Simulation summary

GaAlB2N4 (space group Pm), -3% biaxial strain in the (010) plane
functional: r²SCAN
longest distance from N to its first shell of neighbours: 1.684 Å
strain normal to the (010) plane: 1.709 %

trigonal YAgSe2 (yttrium silver selenide) (space group P-3m1)
functional: r²SCAN
calculated smallest direct gap: 1.849 eV

tetragonal SrMn2Bi2 intermetallic (space group I4/mmm), pressure: 0.5 GPa
functional: PBEsol+DMFT
largest lasting moment of a d shell in the paramagnet: 4.693 μB
largest instantaneous moment of a d shell: 4.728 μB

chalcopyrite AgInSe2
functional: optPBE-vdW
volume: 29 Å³ per atom
measured: volume = 27.00 Å³/atom (diffraction)

In5AlP3As3 (space group P3m1)
functional: PET-OMat-S (machine-learned potential)
elastic constant C44: 26.41 GPa
Poisson's ratio (Hill average): 0.272
Vickers hardness (empirical estimate): 4.497 GPa
longitudinal speed of sound in a polycrystal: 4.495 km/s
transverse speed of sound in a polycrystal: 2.514 km/s
elastic Debye temperature: 277.8 K

monoclinic PtSiO3 (space group C2/m)
functional: rVV10
formation energy: -1.7 eV per atom

TaHfMoRh (space group P4mm)
functional: HSE
remark: without LO-TO splitting
highest zone-center phonon frequency: 244 cm⁻¹

4Hb-TaS2 (space group P63/mmc), -0.75% isotropic strain within the (11-20) plane
functional: MS-B86bl
density of states within about 0.4 eV of the Fermi level: 0.506 states/eV per atom

tetragonal SnTe3 (tin telluride) (space group P4/mmm)
functional: PET-OMat-S (machine-learned potential)
remark: without LO-TO splitting
highest zone-center phonon frequency: 113 cm⁻¹

tetragonal Cs2O8IBr (space group I-4m2), +0.5% isotropic strain within the (001) plane
functional: PET-OMat-S+D3(BJ) (machine-learned potential)
volume: 22 Å³ per atom

LaNiAl4Ge2 (space group R-3m), +1% biaxial strain in the (0001) plane
functional: GGA-PBEsol
volume: 19 Å³ per atom

cubic MnCu4In intermetallic (space group F-43m)
functional: WC
net magnetic moment: 0.7 μB per atom

cubic Ti3AlC (titanium aluminum carbide) (space group Pm-3m)
functional: PET-OMat-S (machine-learned potential)
formation energy: -0.6 eV per atom

frankdicksonite (BaF2), -0.8% isotropic strain within the (110) plane
functional: PET-OMat-S (machine-learned potential)
volume: 20 Å³ per atom
measured: unstrained BaF2 (Fm-3m): volume = 19.86 Å³/atom (diffraction)

GaAlN2 (space group R-3m), +0.75% uniaxial strain along [0001]
functional: r²SCAN
lattice constant a: 2.918 Å
lattice constant c: 28.87 Å
density: 5.837 g/cm³
mean distance to the nearest neighbour: 2.060 Å
shortest distance from Al to its first shell of neighbours: 2.039 Å
longest distance from Al to its first shell of neighbours: 2.051 Å

hexagonal F (space group P63/m), pressure: 2 GPa
functional: DFT-LDA
lowest optical phonon at the zone centre (negative if imaginary): -141.4 cm⁻¹

rhombohedral BaSrTe2O6 (space group R-3)
functional: r²SCAN
formation energy: -2.0 eV per atom

orthorhombic NbW intermetallic (space group Cmme)
functional: HSE
calculated band gap: 0.0 eV

tetragonal Cs2AlH5 (cesium aluminum hydride) (space group P4/mmm)
functional: G0W0+BSE
binding energy of the lowest direct exciton: 0.896 eV
energy of the lowest bright exciton: 4.284 eV
refractive index at 589 nm with excitons: 1.815

orthorhombic Cu2PbS2Se (space group Imm2)
functional: GGA-PBEsol
density of states within about 0.2 eV of the Fermi level: 0.654 states/eV per atom
shear modulus (Hill average): 16.18 GPa
Young's modulus (Hill average): 44.92 GPa
Poisson's ratio (Hill average): 0.389
longitudinal speed of sound in a polycrystal: 3.800 km/s
transverse speed of sound in a polycrystal: 1.622 km/s

orthorhombic In2BP3 (space group Imm2)
functional: optB88-vdW
volume: 21 Å³ per atom

rhombohedral Sb2Te3 (space group R-3m)
functional: r2SCAN+D3(BJ)
lowest optical phonon at the zone centre (negative if imaginary): 47.83 cm⁻¹

delta-AuSn (space group P63/mmc), -1% uniaxial strain along [0001]
functional: rev-vdW-DF2
density of states within about 0.2 eV of the Fermi level: 0.342 states/eV per atom
mean Fermi velocity: 11.29 10⁵ m/s
energy relative to the unstrained cell: 0.815 meV/atom
uniaxial stress, positive in tension: -1.193 GPa

rhombohedral MgZn4Se3Te2 (space group R3m), +1% isotropic strain within the (0001) plane
functional: r2SCAN+rVV10
volume: 26 Å³ per atom